Simulation summary

## B32 LiIn
r²SCAN results
volume: 19.9 Å³/atom
experimental value: volume 19.53 Å³/atom (diffraction)

## Ni11Ge2Se4 [P4mm, tetragonal], biaxially strained by -1.2% in the (001) plane
rev-vdW-DF2 results
volume: 13.7 Å³/atom

## SiO2 [Ama2], +2% biaxial strain in the (100) plane
non-SCC DFTB (tight binding) results
volume: 14.7 Å³/atom
experimental value: unstrained SiO2 (P3221): volume 13.03 Å³/atom (diffraction)

## ZnCu [P4mm, tetragonal]
PBE+D3 results
volume: 12.4 Å³/atom
experimental value: ZnCu (Pm-3m): volume 12.77 Å³/atom (diffraction)